Experimentally, unstrained SiO2 (P42/mnm) has an optical gap of 8.75 eV (single crystal, 290 K, optical absorption threshold). At the r²SCAN level, β-cristobalite silicon dioxide (I-42d, #122) (uniaxial strain ε = +1% along [110]) shows a computed direct band gap of 6.483 eV. According to r²SCAN, intermetallic MgMoRh2 (P4/mmm, #123) (remark: doubtful) has a ⟨vF⟩ of 5.104 10⁵ m/s. At the PBEsol level, tantalum molybdenum vanadium carbide (Ta3MoV2C6) (P4mm, #99) (remark: without LO-TO splitting) shows a highest optical phonon frequency at Γ of 728 cm^-1. According to LDA+SOC, Al4InBP6 (P3m1, #156) (remark: doubtful: it includes the strain energy of another functional's geometry) has a formation energy from the elements of -0.3 eV/atom. According to LDA, RbMgN3O6 (R3) has a computed bandgap of 2.5 eV. At the PET-MAD-S 1.6 (machine-learned potential) level, NaHf2N3 (P-3m1) (+0.5% biaxial strain in the (0001) plane) (remark: without LO-TO splitting) shows a highest optical phonon frequency at Γ of 623 cm^-1. According to r²SCAN, Mg4ZnSSe4 (R3m) has a lowest optical phonon frequency at Γ (imaginary shown as negative) of 35.12 cm^-1. According to r²SCAN, V2CPb (P63/mmc, #194) (at the lattice parameters of V2CSn) has a lowest optical phonon frequency at Γ (imaginary shown as negative) of 53.52 cm^-1. According to mTASK, BiCdMgLi2Sb (Pmm2, #25) (applied [001]–[100] shear of +3.6%) has a computed bandgap of 1.5 eV. At the HSE06 level, Pb5SSeTe3 (R3m, #160) (remark: without LO-TO splitting) shows a highest optical phonon frequency at Γ of 216 cm^-1. According to HSE06, ordered W0.375Mo0.625 (Im-3m, #229) (remark: doubtful: it includes the strain energy of another functional's geometry) has a formation energy from the elements of 0.0 eV/atom. According to mBEEF, intermetallic Mg2ZrCu (P4/mmm, #123) has a computed bandgap of 0.0 eV. At the PBEsol level, SnSc4C2Se (P-6m2, #187) shows a lowest optical phonon frequency at Γ (imaginary shown as negative) of 70.02 cm^-1, a basal-plane ρe-ph at 300 K of 22.11 μΩ·cm, a λe-ph of 0.356 and an average distance an electron travels between collisions at 300 K of 10.32 nm. Experiment gives MgAgSb (I-4c2) a volume of 22.27 Å³/atom (diffraction). According to PET-OMAD-S (machine-learned potential), MgAgSb (F-43m) has a volume of 23 Å^3/atom. According to HSE12, Ge4C (R3m) (+3% biaxial strain in the (0001) plane) has an energy difference ΔE with respect to the unstrained lattice of 20.60 meV per atom and an average of the two in-plane principal stresses (tension taken as positive) of 5.705 GPa. According to rVV10, TaN2F4 (P-1, #2) (uniaxial strain ε = -3% along [001]) has a cell parameter a of 3.447 Å, a unit-cell edge length b of 4.646 Å, a lattice parameter c of 7.217 Å, a density of 4.100 g cm⁻³, an average nearest-neighbour interatomic distance of 1.726 Å and a shortest center-to-vertex distance in the N coordination polyhedron of 1.104 Å. Experimentally, BP (F-43m) has a = 4.538 Å (zinc blende, single crystal, 100 K, single-crystal XRD) and a density of 2.94 g/cm³ (zincblende). According to r²SCAN, zinc-blende BP (F-43m) has a cell parameter a of 4.532 Å, a density of 2.982 g cm⁻³, an average nearest-neighbour interatomic distance of 1.962 Å and an average distance from P to its 4 nearest neighbors of 1.962 Å. According to PET-OMat-S (machine-learned potential), intermetallic MnFe2Pd3 (P4/mmm, #123) (remark: not the ground state) has a lowest optical phonon frequency at Γ (imaginary shown as negative) of 78.91 cm^-1. At the rVV10 level, Mo2V2SSe7 (P3m1, #156) shows an incompressibility of 47 GPa. According to HSE06, intermetallic HfTi2In (P4/mmm, #123) has a formation energy from the elements of -0.1 eV/atom. At the PET-OMat-S+D3(BJ) (machine-learned potential) level, InAl2As3 (Imm2) (at 1 GPa) shows a κl,avg (300 K) of 20.84 W/(m K) and an average κL at 300 K (isotopically pure) of 20.87 W/(m K). According to SevenNet-0+D3(BJ) (machine-learned potential), lead cadmium sulfide (PbCd3S4) (I-42m, #121) has an elastic modulus C44 of 13.57 GPa, a highest phonon frequency at q = 0 for the cell used in the calculation of 266.2 cm^-1, a Poisson's ratio (Voigt–Reuss–Hill average) of 0.409, a vL (polycrystal) of 3.530 km s⁻¹, a transverse wave speed cT in a polycrystalline solid of 1.387 km s⁻¹ and a Debye temperature from elastic constants of 155.3 K. According to r²SCAN, intermetallic Y2ZnIn (P4/mmm, #123) (uniaxial strain ε = -2.4% along [001]) has a lowest optical phonon frequency at Γ (imaginary shown as negative) of 104.9 cm^-1. At the PBEsol level, intermetallic SrInZn2Ga (Imm2, #44) shows a vL (polycrystal) of 3.991 km s⁻¹, a transverse wave speed cT in a polycrystalline solid of 2.290 km s⁻¹ and a Debye temperature from elastic constants of 273.2 K. According to r²SCAN, Rb2AgRhH6 (P-3m1) has a computed bandgap of 2.7 eV. At the HSE06 level, intermetallic MoCu2 (C2/c, #15) shows a computed bandgap of 0.0 eV. According to r²SCAN, cesium barium hydride (Cs2BaH4) (I4/mmm, #139) has a formation energy from the elements of -0.4 eV/atom. At the HSE06+D3(BJ) level, ordered Zr0.5Ti0.5S2 (P-3m1, #164) ((0001) plane strained biaxially by -0.75%) shows a computed bandgap of 1.0 eV. At the PBEsol level, GaIn3N2As2 (Cmm2, #35) shows an incompressibility of 88 GPa. At the HSE03 level, WMoPt2 (P4/mmm) shows an electronic DOS in a window of about ±0.2 eV centered on the Fermi energy of 0.626 states/eV per atom and a ⟨vF⟩ of 5.509 10⁵ m/s. At the PBEsol level, Sc6Au4AlIn (I4/mmm) shows a computed bandgap of 0.0 eV. According to HSE06, Sr2OI2 (Ibam, #72) ((100) plane strained biaxially by +2%) has a computed direct band gap of 4.393 eV.